Benchmark for Li2SrTa2O7 (Cmcm)

### Band gap
| source | value | notes |
|---|---|---|
| DFT-HSE06 | 3.85 eV | calculated |
| QSGW with the vertex | 5.38 eV | calculated |
| DFT-r2SCAN | 2.87 eV | calculated |
| lab | 3.9 eV | optical gap, roughly, at an unstated temperature, by diffuse reflectance, on a powder |

### Static dielectric constant
| source | value | notes |
|---|---|---|
| DFT-r2SCAN | 48.3 | calculated |
| lab | 24.2 | powder, microwave dielectric measurement |